According to MACE-MPA-0 (machine-learned potential), Zn₃S₂Se (No. 160) has an average volume per atom of 21 Å3/atom.
Experimentally, unstrained C26H12Br4FeO2S12 (C2/c) has a volume of 15.47 Å³/atom (296 K, diffraction). At the rVV10 level, C26H12Br4FeO2S12 (C2/c) (+1% biaxial strain in the (001) plane) shows an average volume per atom of 15 Å3/atom.
According to PET-MAD-S 1.6+D3(BJ) (machine-learned potential), C₆H₁₄P₄O₄Te₂ (No. 2) (+2.4% isotropic strain within the (001) plane) has an average volume per atom of 14 Å3/atom.
According to Stillinger-Weber (force field), ordered Cd₀.₇₅Zn₀.₂₅S₀.₅Te₀.₅ (No. 160) (-0.5% isotropic strain within the (0001) plane) has an average volume per atom of 28 Å3/atom.
At the GGA-PBEsol level, Cs₂PdF₃Cl (No. 38) shows an average volume per atom of 26 Å3/atom.
At the PET-MAD-S 1.6+D3(BJ) (machine-learned potential) level, ordered Sr₂AsCl₀.₅Br₀.₅ (No. 2) shows an average volume per atom of 31 Å3/atom.
At the r²SCAN level, Pt₃Fe₃Cu₂ (No. 65) shows an average volume per atom of 13 Å3/atom.
According to PET-MAD-S 1.6 (machine-learned potential), Na₂HgF₆ (No. 225) has an average volume per atom of 14 Å3/atom.
According to HSE, Sr4IrAg3 (R-3m) has an average volume per atom of 29 Å3/atom.
According to r²SCAN, Cu₄Ag₂Al₉ (No. 2) has an average volume per atom of 15 Å3/atom.
In experiments on TiS2 (C2/m) at ambient pressure, the volume is 39.12 Å³/atom (diffraction). According to r2SCAN+D3(BJ), TiS₂ (titanium disulfide) (No. 166) (at a pressure of 1 GPa) has an average volume per atom of 20 Å3/atom.
According to GGA-PBEsol, Ga₃B₂SbN₃As₃ (No. 157) has an average volume per atom of 15 Å3/atom.
According to PET-OMat-S (machine-learned potential), Ag₂HgSiS₂Te₂ (No. 39) has an average volume per atom of 28 Å3/atom.
According to r2SCAN+D3(BJ), Pt2PdSe6 (P-31m) (P-31m order with 67% unlike pairs) has an average volume per atom of 20 Å3/atom.
At the LDA+U level, TbNiBi (No. 216) shows an average volume per atom of 21 Å3/atom.
Experimentally, Cu3Sn (Cmcm) at ambient pressure has a volume of 14.28 Å³/atom (293 K, diffraction). At the MACE-MPA-0 (machine-learned potential) level, D03 Cu₃Sn (at a pressure of 16 GPa) shows an average volume per atom of 13 Å3/atom.